novgorodovaite (CaCH2O3Cl), +1% biaxial strain parallel to (001); DFT (r2SCAN); lattice constant a 9.904 Å; lattice constant b 7.401 Å; lattice constant c 6.959 Å; density 2.400 g/cm³; mean distance to the nearest neighbour 1.419 Å; shortest distance from C to its first shell of neighbours 1.262 Å [experimental value: CaCH2O3Cl (C2/m): b = 7.38 Å (single crystal, 297 K, single-crystal X-ray diffraction, on the paper's own axes)]
HgCd2S2Se [P3m1]; DFT (PBEsol); lattice constant a 4.192 Å; lattice constant c 10.27 Å; density 6.043 g/cm³; mean distance to the nearest neighbour 2.545 Å; shortest distance from S to its first shell of neighbours 2.514 Å; longest distance from S to its first shell of neighbours 2.560 Å
MgHgSe2 [P3m1]; DFT (PBEsol); lattice constant a 4.283 Å; lattice constant c 6.901 Å; density 5.800 g/cm³; mean distance to the nearest neighbour 2.597 Å
stishovite (silicon(IV) oxide); DFT-LDA; lattice constant a 4.171 Å; lattice constant c 2.677 Å; density 4.283 g/cm³; mean distance to the nearest neighbour 1.763 Å; shortest distance from O to its first shell of neighbours 1.763 Å; longest distance from O to its first shell of neighbours 1.802 Å [experimental value: a = 4.178 Å (stishovite, 296 K, X-ray diffraction), density 4.28 g/cm³ (stishovite, ambient conditions)]
Sn4PtTe10 [P-3m1], at a pressure of 4 GPa; rev-vdW-DF2; lattice constant a 4.140 Å; lattice constant c 28.19 Å; density 7.723 g/cm³; mean distance to the nearest neighbour 2.931 Å; shortest distance from Pt to its first shell of neighbours 2.721 Å; longest distance from Pt to its first shell of neighbours 2.721 Å
Sn3CGe2 [I-4m2], uniaxial strain ∥ [110]: +3%; DFT (PBEsol); lattice constant a 4.090 Å; lattice constant c 17.24 Å; density 5.915 g/cm³; mean distance to the nearest neighbour 2.460 Å; shortest distance from Ge to its first shell of neighbours 2.592 Å; longest distance from Ge to its first shell of neighbours 2.600 Å
cubic ZrO2 [Fm-3m]; DFT (r2SCAN); lattice constant a 5.092 Å; density 6.199 g/cm³; mean distance to the nearest neighbour 2.205 Å; shortest distance from Zr to another atom 2.205 Å [experimental value: a = 5.08 Å (fluorite), density 5.89 g/cm³ (cubic, single crystal, synthetic gem cubic zirconia)]
LiCo2VO6 [C2/m]; PBE+U; lattice constant a 4.899 Å; lattice constant b 8.477 Å; lattice constant c 5.210 Å; β of the conventional cell 103.9 °
FeNbO2S2 [Pm], at 8 GPa; DFT (PBEsol); lattice constant a 5.004 Å; lattice constant b 3.114 Å; lattice constant c 4.973 Å; density 5.248 g/cm³; mean distance to the nearest neighbour 1.967 Å; mean distance from the Fe site to its 6 nearest neighbours 2.069 Å
NiZnSn2 [P-3m1], -1% biaxial strain parallel to (0001); DFT (PBE); lattice constant a 4.199 Å; lattice constant c 5.103 Å; density 7.705 g/cm³; mean distance to the nearest neighbour 2.599 Å; shortest distance from Ni to its first shell of neighbours 2.551 Å; longest distance from Ni to its first shell of neighbours 2.647 Å
HfMoWTiO8 [Pmmm]; DFT (PBE); lattice constant a 3.011 Å; lattice constant b 6.749 Å; lattice constant c 6.916 Å; density 7.491 g/cm³; mean distance to the nearest neighbour 2.018 Å; shortest distance from Mo to its first shell of neighbours 2.054 Å
CdZn3S4 [P3m1], -1% biaxial strain in the (0001) plane; DFT (PBEsol); lattice constant a 3.816 Å; lattice constant c 12.82 Å; density 4.485 g/cm³; mean distance to the nearest neighbour 2.333 Å; shortest distance from Cd to its first shell of neighbours 2.460 Å; longest distance from Cd to its first shell of neighbours 2.495 Å